Calculated properties

A Se atom occupying an O lattice site in low quartz (silicon(IV) oxide) (1 of 18 replaced) was studied in revPBE0, where its calculated largest energy gap near the Fermi level equals 6.446 eV and its calculated E_gap (HOMO-LUMO) equals 6.446 eV. As measured, undoped SiO2 (quartz, P3121) has a band gap of 9.0 eV (approximate). Within DFT (PBEsol), ordered CdS0.4Se0.4Te0.2 in Cm is found to have a formation enthalpy of -0.55 eV per atom. Within BEEF-vdW, BaZnSi in P63/mmc (remark: doubtful: it includes the strain energy of another functional's geometry) is found to have a formation enthalpy of -0.39 eV per atom. As2 In1 P4 Se12 Tl1 in P1 was studied in MACE-MPA-0 (machine-learned potential), where its isotropic aggregate V_S equals 0.862 km s⁻¹ and its Debye temperature derived from elastic moduli equals 91.55 K. The (111) surface of Y6In2N in Fm-3m (22.1 Å film) was studied in DFT (PBEsol), where its electron work function equals 3.60 eV. Within HSEsol+SOC, a (100) slab of Cu2 Ge1 S1 Se2 in Cmc21 (11.5 Å thick layer) is found to have an electron affinity χ of 4.08 eV. Within vdW-DF-cx, a neutral Ag interstitial in Ag1 Bi1 Sn1 in R-3m (24 atoms/cell) is found to have an average DOS within approximately ±0.4 eV of the Fermi level of 0.309 states/eV per atom. Within DFT-LDA, Pt2 Sn3 in P63/mmc is found to have an average DOS within approximately ±0.4 eV of the Fermi level of 0.345 states/eV per atom. A (010) slab of Ga2 Ni1 Sc1 in Cmcm (4.7 Å thick layer) was studied in r2SCAN meta-GGA, where its electron work function equals 3.70 eV. Within DFT (PBEsol), a Ca atom occupying a Ba lattice site in Ba1 La2 O5 Zn1 in I4/mcm (1 of 4 replaced) is found to have a substitution energy E_sub of 0.67 eV. Within HSE06 hybrid DFT, Te substituting for Mg in MgMoN2 in P63/mmc (1 in 8) is found to have a calculated largest energy gap near the Fermi level of 0.509 eV and a calculated E_gap (HOMO-LUMO) of 0.000 eV. Within MGGAC, a neutral O interstitial in Y2Ir3Zn in R-3m (24-atom cell) is found to have an average DOS within approximately ±0.4 eV of the Fermi level of 0.585 states/eV per atom. Within DFT (PBEsol), a (001) slab of palladium diselenide in Pa-3 (6.2 Å thick layer) is found to have a calculated band-gap energy of 0.00 eV. Experimentally, bulk PdSe2 (layered pentagonal, Pbca) has a band gap of 0.5 eV (optical transmission and reflection). Within HSE06 hybrid DFT, a thin (110)-oriented layer of Nb1 Pt2 (approx. thickness 10 Å, Ta instead of the outermost Nb) is found to have an average DOS within approximately ±0.2 eV of the Fermi level of 0.428 states/eV per atom. A (001) slab of Co1 Ge1 Zr1 in P4/nmm (12.8 Å thick layer) was studied in r2SCAN meta-GGA, where its average DOS within approximately ±0.2 eV of the Fermi level equals 0.753 states/eV per atom. Neutral Mo on the W site (next to 4 Mo and 4 W) in ordered W0.75Mo0.25 in Fm-3m (32 atoms/cell) was studied in DFT (PBEsol) (remark: doubtful), where its average DOS within approximately ±0.4 eV of the Fermi level equals 0.569 states/eV per atom. ordered TaSi1.5Ge0.5 in Amm2 was studied in DFT-LDA, where its calculated band-gap energy equals 0.00 eV. Experiment gives TaSi1.5Ge0.5 (alloy) a band gap of 0 eV (metallic, no gap). Within HSE06 hybrid DFT, a (100) slab of O2 Sc2 Sn1 in I4/mmm (7.1 Å thick layer) (remark: doubtful: it includes the strain energy of another functional's geometry) is found to have a γ_surf of 0.80 J/m². Within r²SCAN+rVV10, a 2D slab of stannic sulfide in R-3m (layer count 2) is found to have a calculated band-gap energy of 1.83 eV. In experiments on SnS2 (P-3m1), the band gap is 2.27 eV (monolayer). Within r2SCAN meta-GGA, a (100) slab of Co1 Pt1 Zr4 in I422 (13.0 Å thick layer) is found to have a γ_surf of 1.90 J/m². Within HSEsol, a Pt atom occupying a Cu lattice site (next to 2 Cu) in Cu3 La3 Ni1 in P-1 (1 of 12 replaced) is found to have an average DOS within approximately ±0.4 eV of the Fermi level of 0.553 states/eV per atom. Within r²SCAN+rVV10, a Ru atom occupying a Ni lattice site in La1 Ni1 O3 in R-3c (25% Ru-doped) is found to have an average DOS within approximately ±0.4 eV of the Fermi level of 0.232 states/eV per atom, a near-E_F spin polarization of -27.59 %, a net spin magnetic moment per cell of 7.659 μB and a largest local magnetic moment (spin contribution) of 1.700 μB. Within DFT-LDA, a (110) slab of Ga1 Ru1 V1 in I4mm (10.6 Å thick layer) (remark: doubtful: it includes the strain energy of another functional's geometry) is found to have a γ_surf of 2.11 J/m². Within MS-PBEl, Ga1 Mo6 Pt1 in Pm-3 is found to have an average DOS within approximately ±0.4 eV of the Fermi level of 0.671 states/eV per atom.